First-principles data

| compound | space group | case | method | result | lab value |
|---|---|---|---|---|---|
| HfZr2S6 | No. 148 | - | optB88-vdW | theoretical direct band gap 1.399 eV | - |
| zinc-blende beryllium monosulfide | No. 216 | - | GW (G0W0 from PBEsol) | theoretical direct band gap 7.126 eV | - |
| CdP2 (cadmium diphosphide) | No. 98 | - | r2SCANh | theoretical direct band gap 2.256 eV | CdP2 (P43212): band gap 2.06 eV (single crystal, 300 K) |
| Al3AsSb2 | No. 119 | -1.5% uniaxial strain along [001] | PBEsol+D3(BJ) | theoretical direct band gap 0.949 eV | - |
| GaAl2P3 | No. 119 | - | LDA | theoretical direct band gap 1.703 eV | - |
| Hf3S4Se2 | P3m1 | - | rVV10 | theoretical direct band gap 1.319 eV | - |
| Zn4SeS2Te | I-4 | - | LDA | theoretical direct band gap 1.255 eV | - |
| NaCdAsO4 | No. 82 | on the lattice of NaZnAsO4 | HSE06 | theoretical direct band gap 4.560 eV | - |
| Ge6SSeTe4 | P3m1 | -1% biaxial strain in the (0001) plane | LDA | theoretical direct band gap 0.639 eV | - |
| CsCl2 | No. 139 | -0.5% uniaxial strain along [100] | TPSS | theoretical direct band gap 2.591 eV | - |
| inverse spinel Mg2TiO4 | Imma | - | HSE06 | theoretical direct band gap 4.444 eV; relative energy vs. the Fd-3m polymorph 19.91 meV per atom | - |
| Mg3Zn2O5 | No. 12 | +1.5% biaxial strain in the (010) plane, other dimensions held | HSE06 | theoretical direct band gap 4.530 eV; E_strain 5.518 meV per atom; average of the two in-plane principal stresses (tension taken as positive) 6.020 GPa | - |